First-principles data

With r2SCAN+U, we obtain for ZnNi3O7 (space group R-3) a shear modulus of 50 GPa and an E of 131 GPa.

With r2SCANh, we obtain for LaAgTi2O6 (space group #13) an average volume per atom of 11.6 A^3/atom.

With r2SCAN+rVV10, we obtain for PClF4 (space group #63) an enthalpy of formation of -2.41 eV atom⁻¹.

With r²SCAN, we obtain for MgZn2Sb2 (space group P-3m1) an average volume per atom of 23.4 A^3/atom.

With r²SCAN, we obtain for the (010) face of RbTeO3 (space group #15) a γ_surf of 0.35 J/m2.

With HSEsol, we obtain for AgSi2As3 (space group #36) an average volume per atom of 21.7 A^3/atom.

With r2SCAN+rVV10, we obtain for the (0001) face of W2Se3S (space group #156) a γ_surf of 0.20 J/m2.

When LiVO3 (C2/c) is measured, the band gap is 3.1 eV (powder, 295 K, diffuse reflectance). With HSE, we obtain for LiVO3 (space group #15) a calculated direct gap Eg^dir of 4.63 eV.

With r2SCAN+rVV10, we obtain for MgGeP2 (space group I-42d) a net magnetization of 0.00 μ_B/atom.

With HSE, we obtain for KGeSb (space group #166) a calculated E_gap of 0.84 eV.

Calculations on TcIrSi3 (space group #60) with r²SCAN yield a shear modulus of 130 GPa and an E of 327 GPa.

Calculations on GeIrS2 (space group #14) with r2SCANh yield a net magnetization of 0.00 μ_B/atom.

Calculations on Sc7InSn4Se16 (space group #160) with r2SCAN+rVV10 yield an average volume per atom of 25.3 A^3/atom.

With r2SCAN+U, we obtain for TiVO2 (space group #57) an enthalpy of formation of -2.31 eV atom⁻¹.

Calculations on CuBSe2 (space group #33) with HSE yield a calculated direct gap Eg^dir of 2.97 eV, a calculated energy gap including spin-orbit interaction of 2.62 eV, a ρ_calc of 5.66 g/cc and a decomposition energy (negative if stable) of -5 meV per atom.

Calculations on KBa2SiO4F (space group I4/mcm) with r²SCAN yield an enthalpy of formation of -3.15 eV atom⁻¹.